Within GGA-PBE, CsRbNa₂H₄O₄ (No. 8) is found to have a formation energy of -1.3 eV/atom.

Within GGA-PBEsol, a (112̄0) slab of mercury zinc sulfide HgZnS₂ (No. 156) (5.9 Å thick film) is found to have an electron affinity of 4.2 eV.

The (110) surface of BeTe (F-43m) (7.9 Å film) was studied in GGA-PBE, where its ionization potential equals 5.3 eV.

A (010) slab of příbramite (copper antimony diselenide) (8.1 Å thick film) was studied in GGA-PBE, where its electron affinity equals 4.5 eV. As measured, CuSbSe2 (Pnma) has an electron affinity of 3.84 eV (hydrazine solution-processed film, from valence band edge plus gap).

Within GGA-PBEsol, alpha-anhydrous cadmium sulfate is found to have a calculated band gap of 2.9 eV.

Within GGA-PBE, a (112̄0) slab of HgIn intermetallic (No. 166) (11.1 Å thick film) is found to have a work function of 3.8 eV.

Substitutional C on the N site (site 1 of 2) in beta-trisilicon tetranitride (substitution level 1/16) was studied in AM05 (remark: doubtful), where its net spin moment of the cell equals 0.500 μB and its largest spin moment on one atom equals 0.174 μB.

Within MS2, LaSbTe (No. 129) (remark: doubtful: it includes the strain energy of another functional's geometry) is found to have a formation energy of -1.4 eV/atom.

MgZnSi₂O₆ (No. 146) was studied in GGA-PBE, where its electron effective mass equals 0.37 m_e.

the niobium antimonide Nb₃Sb (No. 223) was studied in GGA-PBE, where its lattice constant a equals 5.295 Å, its density equals 8.960 g/cm³, its mean distance to the nearest neighbour equals 2.726 Å and its mean distance from Sb to its 12 nearest neighbours equals 2.960 Å. When it is measured, a = 5.254 Å (50 K) and the density is 8.83 g/cm³ (β-W).

A (100) slab of yttrium nickel borocarbide (YNi₂B₂C) (No. 139) (3.5 Å thick film) was studied in RPBE, where its work function equals 4.2 eV.

A (010) slab of BaSrMg₂ intermetallic (No. 8) (4.1 Å thick film) was studied in GGA-PBE, where its work function equals 2.6 eV.

A (001) slab of niningerite (magnesium monosulfide) (7.8 Å thick film) was studied in LDA (VWN) (remark: doubtful: it includes the strain energy of another functional's geometry), where its surface energy equals 0.6 J/m2.

Within PBE+D3(BJ), a sheet of 4H-SnS2 (P63mc) (3 layers) is found to have a cleavage energy of 0.3 J/m2.

Within r²SCAN+rVV10, F substituting for O (2-fold site) in BaSr2MgGe2O8 (P-3m1) (1 in 16) (remark: doubtful) is found to have a net spin moment of the cell of 1 μB and a largest spin moment on one atom of 0.121 μB.

Within r2SCAN meta-GGA, Hf substituting for Ta in YTaSi2 (Pmc21) (25% Hf) is found to have a lattice constant a of 3.801 Å, a lattice constant b of 5.381 Å, a lattice constant c of 7.084 Å, a mean distance from the doped site to its 7 nearest neighbours of 2.829 Å and a change in volume per atom of 1.719 %.

Within GGA-PBEsol, a (100)-oriented Cd₃SSe₂ surface (No. 44) (6.5 Å thick film) is found to have a calculated smallest direct gap of 1.588 eV.

Within SCAN, the (100) surface of FeAs2 (Pnnm) (15.8 Å film) (remark: doubtful) is found to have a work function of 4.9 eV.

Within PET-OMAD-S (machine-learned potential), ScAlN2 (Cm) is found to have a volume of 12 Å³/atom.

CdZnSeTe (No. 156) was studied in HSE06@PBE, where its calculated smallest direct gap equals 1.381 eV.

A (101̄0) slab of molybdenum niobium arsenide MoNbAs₂ (No. 164) (14.4 Å thick film) was studied in GGA-PBEsol, where its work function equals 4.6 eV.

Within DFT-LDA, B₂CSe (No. 160) is found to have a calculated band gap of 0.4 eV.

Within r²SCAN+rVV10, substitutional O on the N site in VWCN (No. 160) (14.3% O doping) is found to have a density of states within about 0.4 eV of the Fermi level of 0.478 states/eV per atom.

O₃I (No. 2) was studied in PBE+D3(BJ) (remark: doubtful), where its formation energy equals -0.3 eV/atom.